We ran DFT-PBEsol on RbHTe in R3m, No. 160 and found that its cell volume per atom is 33.1 A^3/atom.
We ran r2SCAN+rVV10 on ramsdellite TiO$_2$ in Pnma, No. 62 and found that its cell volume per atom is 11.1 A^3/atom. As measured, it has a volume of 11.43 Å³/atom (diffraction).
When Ga$_2$MgAs$_3$H$_3$Se in Cmc2$_1$, No. 36 is calculated with DFT-r2SCAN, the cell volume per atom is 20.5 A^3/atom.
When MgZn(SeCN)4 in R3 is calculated with DFT-r2SCAN, the cell volume per atom is 22.5 A^3/atom.
We ran r2SCAN+rVV10 on LiPF6 in P21/c and found that its cell volume per atom is 11.0 A^3/atom.
When ordered Ba$_{0.5}$Ca$_{0.5}$ZrO$_3$ in Imm2, No. 44 is calculated with DFT-r2SCAN, the cell volume per atom is 14.0 A^3/atom.
We ran DFT-r2SCAN on Tc$_2$Ti$_3$Si$_3$C in P6$_3$/mcm, No. 193 and found that its cell volume per atom is 13.1 A^3/atom.
When Os$_4$La$_3$Ge$_{16}$ in I4/mmm, No. 139 is calculated with DFT-r2SCAN, the cell volume per atom is 20.2 A^3/atom.
We ran r2SCAN+rVV10 on TiS in P-6m2 and found that its cell volume per atom is 14.7 A^3/atom. Experimentally, TiS (R-3m) has a volume of 14.86 Å³/atom (diffraction).
We ran DFT-r2SCAN on Ba3Ir4Ge4 in I-43m and found that its cell volume per atom is 22.1 A^3/atom.
We ran DFT-r2SCAN on CdNaF$_3$ in Cmcm, No. 63 and found that its cell volume per atom is 13.4 A^3/atom.
When RbNaI2 in R-3m is calculated with r2SCAN+rVV10, the cell volume per atom is 40.1 A^3/atom.
We ran r2SCAN+rVV10 on RbSiH$_3$ in R3m, No. 160 and found that its cell volume per atom is 20.0 A^3/atom.
We ran r2SCAN+rVV10 on Pt7Cu2AgAlO2 in R3m and found that its cell volume per atom is 13.3 A^3/atom.
We ran DFT-r2SCAN on IrLaP in P2$_1$3, No. 198 and found that its cell volume per atom is 20.9 A^3/atom.
We ran DFT-r2SCAN on Ir$_2$LaGe$_2$ in P4/nmm, No. 129 and found that its cell volume per atom is 18.8 A^3/atom.
When LaNa$_2$I$_5$ in C2/m, No. 12 is calculated with DFT-r2SCAN, the cell volume per atom is 43.5 A^3/atom.
When TaCo$_2$CsS$_6$ in P$\bar{3}$1m, No. 162 is calculated with DFT-r2SCAN, the cell volume per atom is 24.5 A^3/atom.
When HfNI in P2$_1$/m, No. 11 is calculated with r2SCAN+D4, the cell volume per atom is 25.5 A^3/atom.
When Sn$_2$CsSbS$_4$ in R$\bar{3}$m, No. 166 is calculated with r2SCAN+rVV10, the cell volume per atom is 26.8 A^3/atom.
When AlBaRbF$_6$ in P3m1, No. 156 is calculated with DFT-r2SCAN, the cell volume per atom is 14.1 A^3/atom.
We ran DFT-r2SCAN on AlPO$_4$ in P2$_1$, No. 4 and found that its cell volume per atom is 15.3 A^3/atom. Experiment gives AlPO4 (P3221) a volume of 12.88 Å³/atom (298 K, diffraction).
When Ca2BeAs2 in P-6m2 is calculated with r2SCAN+rVV10, the cell volume per atom is 22.1 A^3/atom.
When Bi$_3$TlLi$_2$F$_{16}$ in P$\bar{4}$, No. 81 is calculated with DFT-r2SCAN, the cell volume per atom is 13.7 A^3/atom.